Calculated properties

Calculations on Ga1 In1 N2 [Pmc2$_{1}$] with HSE06 (on a learned potential's structures, which DFT didn't relax again where its forces were small, with any size correction from that potential's own relaxations, and in HSE06's lattice) yield an E$_{m}$ (Cu_i, lowest-barrier path, HSE06) of 0.644 eV. With PBEsol ΔSCF, scaled to measurement, we obtain for Ba1 O8 P2 Si1 [C2/m] an estimated energy of the first Ce³⁺ 4f–5d absorption band of 4.21 eV.